As measured, SrTiO3 (Pm-3m) has a band gap of 3.2 eV (powder, photoelectrochemical photocurrent spectrum). HSE06 gives tausonite (SrTiO₃) a calculated bandgap energy of 3.12 eV. PBE gives Hf₃TaNb₂C₆ (space group P3̄m1, No. 164) a calculated bandgap energy of 0.00 eV. r2SCAN+D3(BJ) predicts that ordered GaTe₀.₂₅Se₀.₅S₀.₂₅ (space group P3m1, No. 156) has a calculated bandgap energy of 0.99 eV. Experimentally, Mg0.5Zn0.5O (alloy, P63mc) has a band gap of 4.5 eV (film). HSE06@PBE gives ordered Mg₀.₅Zn₀.₅O (space group P3m1, No. 156) (at p = 6 GPa) a calculated bandgap energy of 3.74 eV.